First-principles data

With HSE06, we obtain for Ba$_{2}$NiIr$_{3}$O$_{12}$ in C2/m a theoretical band gap of 0.00 eV. With HSE06, we obtain for Mg2NiO3 in Immm a theoretical band gap of 5.25 eV. With HSE06, we obtain for Cs$_{2}$MoCl$_{6}$ in Fm-3m a theoretical band gap of 1.46 eV. Calculations on CsFe2SnBr8 in P1 with HSE06 yield a theoretical band gap of 1.90 eV. Calculations on CaMgSe2 in P4/mmm with HSE06 yield a theoretical band gap of 2.15 eV. With HSE06, we obtain for Rb$_{2}$PdO$_{2}$ in Immm a theoretical band gap of 3.01 eV. With HSE06, we obtain for K3MgIn3Br8 in R-3m a theoretical band gap of 3.62 eV. Calculations on Zn$_{2}$V$_{3}$O$_{8}$ in P6$_{3}$mc with HSE06 yield a theoretical band gap of 2.40 eV. Calculations on (CS$_{2}$)(S$_{12}$) in R-3m with HSE06 yield a theoretical band gap of 3.34 eV. Calculations on C$_{16}$H$_{10}$F$_{2}$N$_{2}$ in P2$_{1}$/c with HSE06 yield a theoretical band gap of 3.26 eV. With r2SCAN+U, we obtain for K$_{2}$TlCeBr$_{6}$ in P2$_{1}$/c a theoretical band gap of 2.12 eV. Calculations on RbSrDyCl$_{6}$ in P-31c with HSE06 (remark: 4f levels left out) yield a theoretical band gap of 6.93 eV. Calculations on La$_{2}$SbO in P4/nmm with r2SCAN+rVV10 yield a theoretical band gap of 0.00 eV. With r2SCAN, we obtain for Rb2GdYO4 in P-3m1 a theoretical band gap of 4.07 eV. Calculations on Au$_{2}$Zn in I4/mmm with HSE06 yield a theoretical band gap of 0.00 eV. With r2SCAN+rVV10, we obtain for ordered Cs$_{0.25}$Rb$_{0.75}$Br in Cmmm a theoretical band gap of 4.82 eV. With r2SCAN, we obtain for FeGeP6 in C2/m a theoretical band gap of 0.00 eV. With HSE06, we obtain for CaFeSnF$_{6}$ in P4$_{2}$nm a theoretical band gap of 4.02 eV. With HSE06, we obtain for Ca$_{3}$Y$_{3}$AgTe$_{8}$ in R-3m a theoretical band gap of 0.46 eV. With HSE06, we obtain for Ba$_{2}$Sn in Pnma a theoretical band gap of 0.36 eV. Calculations on K3NaZr2O6 in C2/m with r2SCAN yield a theoretical band gap of 4.81 eV. Calculations on Cs2NaTlI4 in P2/m with r2SCAN+rVV10 yield a theoretical band gap of 3.58 eV. Calculations on PtAgAu in P3m1 with HSE06 yield a theoretical band gap of 0.00 eV. With r2SCAN+U, we obtain for La$_{3}$CrTi$_{3}$O$_{12}$ in P1 a theoretical band gap of 2.10 eV. Calculations on NaCd$_{4}$SbP$_{2}$ in R-3m with HSE06 yield a theoretical band gap of 0.26 eV. With HSE06, we obtain for TlIn(CO$_{3}$)$_{2}$ in C2/c a theoretical band gap of 5.38 eV. With GW (G0W0@r2SCAN), we obtain for TeO$_{2}$ in C2/c a theoretical band gap of 4.28 eV. Experimentally, TeO2 (P41212) has a band gap of 3.58 eV (powder, 295 K, diffuse reflectance). Calculations on Fe$_{2}$Pd$_{8}$Si in C2/m with HSE06 yield a theoretical band gap of 0.00 eV. With r2SCAN, we obtain for Ca3Ni6Sb5 in Pmmn a theoretical band gap of 0.00 eV. With r2SCAN, we obtain for SrPdPtSn2 in I-4m2 a theoretical band gap of 0.00 eV. With HSE06, we obtain for AgIn(SO$_{4}$)$_{2}$ in C2/m a theoretical band gap of 4.31 eV. Calculations on Sc$_{2}$V$_{2}$Ge$_{2}$C in I4/mmm with r2SCAN yield a theoretical band gap of 0.00 eV.